Simulation summary

Rb2TaSCl5 [No. 107] was studied in r2SCAN (remark: without LO-TO splitting), where its highest zone-center phonon frequency equals 474 cm⁻¹. Within r2SCAN+rVV10, ZrGe2S2Se4 [C2] (on the lattice of ZrHf2S2Se4) (remark: without LO-TO splitting) is found to have a highest zone-center phonon frequency of 328 cm⁻¹. NaIn3P2Te2 [No. 115] ((001) plane strained biaxially by -3%, remaining dimensions unchanged) was studied in HISS (remark: without LO-TO splitting), where its highest zone-center phonon frequency equals 352 cm⁻¹. Sc2NbZn [No. 123] was studied in MACE-MPA-0 (machine-learned potential) (remark: without LO-TO splitting), where its highest zone-center phonon frequency equals 182 cm⁻¹. La2CoGe [No. 160] was studied in HSE06 (remark: without LO-TO splitting), where its highest zone-center phonon frequency equals 237 cm⁻¹. ordered Ta0.75Nb0.25CoGe [No. 215] was studied in SG4 (remark: without LO-TO splitting), where its highest zone-center phonon frequency equals 320 cm⁻¹. Within PET-OMat-S+D3(BJ) (machine-learned potential), TePBr [No. 156] (remark: without LO-TO splitting) is found to have a highest zone-center phonon frequency of 326 cm⁻¹. ScTi5W2Zn4 [I4/mmm] was studied in PBEsol (remark: without LO-TO splitting), where its highest zone-center phonon frequency equals 277 cm⁻¹. Within PBEsol, BePbN2 [I-42d] (remark: without LO-TO splitting) is found to have a highest zone-center phonon frequency of 633 cm⁻¹. V3PtN [Pm-3m] was studied in LDA (remark: without LO-TO splitting), where its highest zone-center phonon frequency equals 732 cm⁻¹. Within PBEsol, Rh2In2Sn [No. 164] (remark: without LO-TO splitting) is found to have a highest zone-center phonon frequency of 200 cm⁻¹. CaCdSi2N4 [No. 82] was studied in r2SCAN+D4 (remark: without LO-TO splitting), where its highest zone-center phonon frequency equals 937 cm⁻¹. Within PBEsol, TiCu2Ge [P4/mmm] (remark: without LO-TO splitting) is found to have a highest zone-center phonon frequency of 310 cm⁻¹. BaSrCdP2 [No. 36] was studied in r2SCAN (remark: without LO-TO splitting), where its highest zone-center phonon frequency equals 260 cm⁻¹. ordered Zn0.2Cd0.8S0.4Se0.6 [No. 160] (biaxially strained by +2% in the (0001) plane) was studied in HSE06 (remark: without LO-TO splitting), where its highest zone-center phonon frequency equals 291 cm⁻¹. InVO4 [F-43m] (on the lattice of InTaO4) was studied in PBEsol (remark: without LO-TO splitting), where its highest zone-center phonon frequency equals 844 cm⁻¹. When unstrained InVO4 (Cmcm) is measured, the highest zone-centre phonon is 918 cm⁻¹ (Raman). Within r2SCAN, lead(II) oxide [No. 87] (remark: without LO-TO splitting) is found to have a highest zone-center phonon frequency of 543 cm⁻¹. Within PET-OMAD-S (machine-learned potential), Y3PdZn2 [No. 164] (remark: without LO-TO splitting) is found to have a highest zone-center phonon frequency of 168 cm⁻¹. Co3PdC [No. 221] was studied in r2SCAN (remark: without LO-TO splitting), where its highest zone-center phonon frequency equals 629 cm⁻¹. Within rVV10, AsP [No. 164] (at p = 6 GPa) (remark: without LO-TO splitting) is found to have a highest zone-center phonon frequency of 410 cm⁻¹. Within LDA, Mg2ZnIn [No. 65] (remark: without LO-TO splitting) is found to have a highest zone-center phonon frequency of 315 cm⁻¹. CdAl2SeTe3 [No. 1] was studied in PBEsol (remark: without LO-TO splitting), where its highest zone-center phonon frequency equals 344 cm⁻¹. Within r2SCAN, CoAlF6 [R-3] (remark: without LO-TO splitting) is found to have a highest zone-center phonon frequency of 662 cm⁻¹. Within PET-OMat-S (machine-learned potential), NiCo3GeSi3 [No. 146] (remark: without LO-TO splitting) is found to have a highest zone-center phonon frequency of 406 cm⁻¹.